trigonal Ba2 S6 Ti1 V1 (space group P$\bar{3}$m1), -1.5% biaxial strain in the (11-20) plane
functional: DFT (PBEsol)
remark: doubtful: the k-mesh, or the interpolation on it, may be too coarse
density of states within about 0.2 eV of the Fermi energy: 0.285 states/eV per atom

Mo1 S1 Se1, 2D form, +3% biaxial strain in its plane
functional: LAK
remark: doubtful
electron affinity: 4.42 eV

rhombohedral magnesium monosulfide (space group R3m)
functional: hybrid DFT (HSE06)
theoretical min. direct gap: 4.555 eV

orthorhombic Ge2 Hf1 O8 Zr1 (space group Cmm2)
functional: DFT (PBE)
ΔH$_{f}$: -2.43 eV per atom

cubic disilver oxide
functional: PET-MAD-S 1.6 (machine-learned potential)
cell volume per atom: 18.0 Å³/atom
experimental value: volume = 17.98 Å³/atom (diffraction)

trigonal Al1 C1 Ga1 O1 (space group P3m1)
functional: DFT-LDA
density of states within about 0.2 eV of the Fermi energy: 0.082 states/eV per atom

cubic strontium tin oxide
functional: DFT-LDA
remark: doubtful: it includes the strain energy of another functional's geometry
ΔE (vs. Pnma phase): 52.85 meV atom⁻¹

monoclinic O13 Sr2 V6 (space group Cm)
functional: PBE+U
maximum atom-resolved spin moment: 1.810 μ_B

monoclinic Co4 Ni1 Si10 (space group C2/m), -3.6% uniaxial strain along [010]
functional: PET-OMat-S (machine-learned potential)
cell volume per atom: 12.7 Å³/atom

rhombohedral C1 Ge4 Hf1 Si4 (space group R3m)
functional: PET-MAD-S 1.6 (machine-learned potential)
cell volume per atom: 19.8 Å³/atom

orthorhombic Na2 O3 Pt1 (space group Fddd), -1% biaxial strain in the (001) plane
functional: DFT (PBE)
remark: doubtful
average electron effective mass: 1.76 m₀

tetragonal Al1 Na1 Si1 (space group P4/nmm)
functional: DFT-LDA
cell volume per atom: 19.8 Å³/atom
experimental value: volume = 21.03 Å³/atom (diffraction)

GaN (space group Fm-3m), on the lattice of ScN
functional: LDA+SOC
theoretical electronic band gap: 0.00 eV
experimental value: unstrained GaN (P63mc): band gap = 3.39 eV (300 K)

tetragonal C2 Co3 Fe3 Mg2 (space group P4mm)
functional: DFT (PBEsol)
magnetization M: 0.51 μ_B/atom

Cs2SiCl3I3 (space group R3m)
functional: PET-OMat-S (machine-learned potential)
ΔH$_{f}$: -1.33 eV per atom

PtNi3Si4 (space group Pm), +1% biaxial strain in the (001) plane, other dimensions held
functional: DFT (PBEsol)
average nearest-neighbor distance: 2.312 Å
minimum first-shell distance around Ni: 2.252 Å
longest Ni–neighbour distance in the first coordination sphere: 2.775 Å

Sc3BSn (space group Pm-3m), +1% uniaxial strain along [111]
functional: DFT (PBE)
cell volume per atom: 20.3 Å³/atom
experimental value: unstrained Sc3BSn (Pm-3m): volume = 19.10 Å³/atom (diffraction)

tetragonal Mg2 S1 Te1 (space group P$\bar{4}$m2)
functional: hybrid DFT (HSE06)
theoretical min. direct gap: 2.610 eV

orthorhombic nickel monosilicide (space group Pmmn), +2.4% biaxial strain in the (100) plane, other dimensions held
functional: DFT (PBEsol)
lowest Γ-point phonon frequency excluding acoustic modes (imaginary reported as negative): 162.6 cm⁻¹

orthorhombic Ge1 O8 Si3 (space group Pmm2)
functional: SevenNet-l3i5 (machine-learned potential)
ΔH$_{f}$: -2.34 eV per atom

rhombohedral In2 N5 Sc2 Y1 (space group R3m)
functional: rSCAN
average electron effective mass: 0.42 m₀

tetragonal Ge1 Si3 (space group P$\bar{4}$m2)
functional: DFT (r2SCAN)
Debye temperature from elastic constants: 547.0 K

Hg6 O7 Si2, 2D form, +2.4% uniaxial strain along a shortest lattice vector
functional: DFT (PBE)
in-plane lateral strain: -0.874 %

tetragonal C5 Nb1 Ta4 (space group I4/mmm), at 8 GPa
functional: DFT (PBE)
density of states within about 0.2 eV of the Fermi energy: 0.315 states/eV per atom

Sr2AlTaO6 (space group P4/mmm), +1% biaxial strain in the (001) plane
functional: DFT (PBE)
remark: doubtful
average electron effective mass: 0.44 m₀

rhombohedral Co1 Fe2 Ni1 (space group R3m)
functional: DFT (PBE)
lattice parameter along the a axis: 2.514 Å
c: 24.97 Å
ρ: 8.359 g/cm³
average nearest-neighbor distance: 2.509 Å

trigonal C1 Ge2 Si2 Sn1 (space group P3m1)
functional: r2SCAN+rVV10
density of states within about 0.2 eV of the Fermi energy: 0.234 states/eV per atom

MoTe2, sheet, +1% biaxial strain in its plane
functional: MACE-MPA-0 (machine-learned potential)
remark: without LO-TO splitting
top zone-centre optical mode: 266 cm⁻¹

tetragonal Co3 Fe2 Pt3 (space group P4mm)
functional: PET-OMat-S (machine-learned potential)
lowest Γ-point phonon frequency excluding acoustic modes (imaginary reported as negative): 94.04 cm⁻¹

hexagonal molybdenum diboride (space group P6$_{3}$/mmc)
functional: LAK
density of states within about 0.2 eV of the Fermi energy: 0.170 states/eV per atom

rhombohedral Cu1 Sn1 (space group R$\bar{3}$m)
functional: DFT (PBE)
density of states within about 0.2 eV of the Fermi energy: 0.397 states/eV per atom

tetragonal N2 Sc1 Y1 (space group P4/mmm), -0.8% uniaxial strain along [110]
functional: DFT (PBE)
lattice parameter along the a axis: 3.337 Å
c: 4.727 Å
ρ: 5.106 g/cm³
average nearest-neighbor distance: 2.348 Å
minimum first-shell distance around Sc: 2.348 Å
longest Sc–neighbour distance in the first coordination sphere: 2.371 Å